D022 ZrAl3 (space group I4/mmm)
functional: HSE06
calculated electronic band gap: 0.00 eV
lab value: ZrAl3 (tetragonal, I4/mmm): band gap = 0 eV (a metal, no gap)

Ta4V6GeSi (space group No. 164), +2% biaxial strain in (0001), no Poisson relaxation
functional: r2SCAN
calculated electronic band gap: 0.00 eV

Sr2Te3 (space group No. 2)
functional: HSE06
calculated electronic band gap: 1.36 eV

InSc4N5 (space group I4/m), +1.5% biaxial strain in the (001) plane
functional: PBE0
calculated electronic band gap: 2.70 eV

cubic Sc2O3 (space group Ia-3)
functional: HSE06
calculated electronic band gap: 5.67 eV
lab value: band gap = 6.3 eV (bixbyite)

Ag2PdAuSn2 (space group P4/nmm)
functional: HSEsol
calculated electronic band gap: 0.00 eV

Ti2GeN (space group P63/mmc), +4.5% shear strain between [0001] and [1-100]
functional: r2SCAN
calculated electronic band gap: 0.00 eV

TmMn2Sn2 (space group No. 139), same cell size and shape as TmMn2Ge2
functional: SCAN+rVV10
calculated electronic band gap: 0.00 eV

CuPt-ordered InGaP2 (space group No. 160), ordered R3m structure with 50% unlike-atom pairs
functional: r2SCAN
calculated electronic band gap: 1.08 eV
lab value: Ga0.5In0.5P (CuPt-ordered, R3m): band gap = 1.85 eV (298 K, ordered alloy, smallest gap observed)

Ti2NiF9 (space group P-3m1)
functional: WC
calculated electronic band gap: 0.00 eV

lutetium chloride (space group No. 176)
functional: rev-vdW-DF2
calculated electronic band gap: 3.83 eV

TaCl3Br (space group No. 12)
functional: r2SCAN+D3(BJ)
calculated electronic band gap: 1.39 eV

Y4RuNi3 (space group No. 139)
functional: HSE06
calculated electronic band gap: 0.00 eV

Ag7Pb3 (space group C2/m), at 10 GPa
functional: HSE06
calculated electronic band gap: 0.00 eV

Sc4SnSe3 (space group No. 65), (010)-plane biaxial strain: -2.25%
functional: LDA
calculated electronic band gap: 0.00 eV

Ga2Al2NAs3 (space group No. 115)
functional: HSE06
calculated electronic band gap: 1.19 eV

MgLa2HfO6 (space group R-3)
functional: r2SCAN0
calculated electronic band gap: 7.50 eV

NbPt (space group No. 221)
functional: HSE06
calculated electronic band gap: 0.00 eV
lab value: NbPt (phase not stated): band gap = 0 eV (a metal, no gap)

Ag2MgSiO4 (space group No. 82), pressure: 8 GPa
functional: HSE06
calculated electronic band gap: 2.41 eV

EuCo4As3 (space group P4/mmm), on the lattice of EuCo4P3
functional: PBEsol+SOC
calculated electronic band gap: 0.00 eV

InGa3Al2N6 (space group No. 21)
functional: TASK
calculated electronic band gap: 2.89 eV

CsCl-type RhIn, +1.5% uniaxial deformation along [111]
functional: r2SCAN+rVV10
calculated electronic band gap: 0.00 eV

WTi3O8 (space group No. 71)
functional: HSE06
calculated electronic band gap: 0.00 eV

Ba2BiAsO6 (space group No. 148), same cell size and shape as Ba2BiSbO6
functional: DD-PBE0
calculated electronic band gap: 2.49 eV

Sc3RhGaAl2SnGe (space group Pm)
functional: HSE06
calculated electronic band gap: 0.00 eV

Hf2ZnO (space group No. 63)
functional: HSE06
calculated electronic band gap: 0.00 eV

Pb2GeMgTe4 (space group Cmmm), at 4 GPa
functional: HSE06
calculated electronic band gap: 0.00 eV

HfSi3C4 (space group No. 38)
functional: HSE06
calculated electronic band gap: 1.84 eV

LiFeSe2 (space group No. 122)
functional: HSE06
remark: not the ground state
calculated electronic band gap: 0.00 eV

MnMoO4 (space group C2/c)
functional: rVV10
remark: not the ground state
calculated electronic band gap: 0.44 eV

L10 VRh
functional: r2SCAN
calculated electronic band gap: 0.00 eV

delafossite silver aluminate (space group No. 166)
functional: DSH
calculated electronic band gap: 3.34 eV
lab value: band gap = 3.2 eV (3-layer polytype, powder, diffuse reflectance)